## 2H-PbI2, 2D sheet, number of layers: 1
HSE06@PBE results
VBM depth below vacuum: 6.79 eV

## MgCd3Zn2O6 (space group P3m1), neutral O vacancy (site 5 of 6), relative to the pure elements, supercell of 36 atoms
DFT-r2SCAN results
E_f: 2.16 eV

## dhcp Al (space group P6_3/mmc), (0001) surface plane, t_film = 4.6 Å
DFT-PBE results
remark: doubtful: it includes the strain energy of another functional's geometry
surface energy per unit area: 0.77 J/m2
experiment: Al (Fm-3m): mean surface energy = 0.98 J/m²

## diaspore-type ScHO2, (010) surface plane, t_film = 8.1 Å
DFT (LDA) results
E_vac − E_CBM: 2.12 eV

## EuGe2-type CaSi2 (space group P-3m1), (11-20) surface, 5.8 Å film
DFT (LDA) results
DOS near EF (about ±0.2 eV): 0.506 states/eV per atom

## YSc5N6 (space group P2/m), neutral Y antisite on the Sc site (site 1 of 3), calculated in a cell of 24 atoms
DFT-r2SCAN results
calculated largest gap near EF: 0.353 eV
calculated electronic gap between occupied and empty levels: 0.353 eV

## Hf2Ti2NbC2N3 (space group Imm2)
DFT-PBEsol results
formation energy from the elements: -1.45 eV/atom

## Ga3As2Sb (space group Imm2), (100) surface plane, t_film = 8.3 Å
DFT-PBEsol results
E_vac − E_CBM: 4.02 eV

## TiCrC2 (space group R-3m), neutral Cr vacancy, calculated in a cell of 28 atoms
DFT-PBEsol results
average outward movement of the atoms coordinating the defect site: 0.016 Å
maximum host-atom displacement: 0.064 Å

## ordered Sn0.25Ge0.75 (space group R3m), (11-20) surface plane, 8.4 Å thick hydrogen-passivated film
DFT-PBEsol results
calculated minimum direct energy gap: 0.943 eV

## MgCdZn3Se5 (space group Imm2), (100) surface, 4.1 Å film
DFT-PBEsol results
E_vac − E_CBM: 3.57 eV

## MnZn5Se6 (space group Pmm2), Bi atom occupying a Se lattice site (site 4 of 4), 1-in-12 replacement
DFT-PBE results
total spin moment ms of the cell: 9 Bohr magnetons
highest spin magnetic moment among all atomic sites: 3.910 Bohr magnetons

## ordered PdGe0.5Si0.5 (space group Pmc2_1), (010) surface plane, t_film = 12.3 Å
DFT-PBE results
vacuum work function: 4.12 eV

## ordered In0.5Al0.5As (space group Ima2), neutral Al vacancy (site 2 of 2), relative to the pure elements, supercell of 32 atoms
MACE-MPA-0 (machine-learned potential) results
E_f: 2.58 eV

## Co3Ru (space group P6_3/mmc)
SevenNet-0 (machine-learned potential) results
cell volume per atom: 11.5 Å^3/atom

## Co2C (space group Pnnm), (100) surface plane, t_film = 10.8 Å
WC results
remark: doubtful: it includes the strain energy of another functional's geometry
surface energy per unit area: 2.80 J/m2

## In2PSb, (11-20) film, about 8 Å thick (on the ordered crystal's own axes)
DFT-PBE results
DOS near EF (about ±0.2 eV): 0.390 states/eV per atom

## ScAgBr4 (space group P2/m), 2D sheet, number of layers: 1
PBE+D3(BJ) results
mean NN distance: 2.680 Å
separation of the outermost nuclei along the surface normal: 3.207 Å
unit-cell edge length a: 3.897 Å
unit cell dimension b: 7.055 Å

## AlTaO4 (space group C2/m), (110) surface, 7.2 Å film
DFT-PBE results
E_vac − E_CBM: 3.20 eV

## CrN (space group P-6m2)
DFT-PBEsol results
cell volume per atom: 7.8 Å^3/atom
experiment: CrN (Fm-3m): volume = 8.92 Å³/atom (diffraction)

## YSc3InN5 (space group Cm), neutral Sc vacancy (site 3 of 3), calculated in a cell of 30 atoms
DFT (LDA) results
average outward movement of the atoms coordinating the defect site: 0.177 Å
maximum host-atom displacement: 0.223 Å

## Ta2NbCN2 (space group Amm2), (010) surface plane, t_film = 13.8 Å
DFT-PBE results
vacuum work function: 4.48 eV

## wurtzite AlP (space group P63mc), (10-10) surface, 13.5 Å film
DFT-HSE06 results
calculated minimum direct energy gap: 2.690 eV
experiment: bulk AlP (zincblende, F-43m): smallest direct gap = 3.62 eV (298 K)

## C49 HfGe2, neutral Ge vacancy (8-fold site), in the germanium-rich limit, using a cell of 30 atoms
MACE-MPA-0 (machine-learned potential) results
E_f: 1.13 eV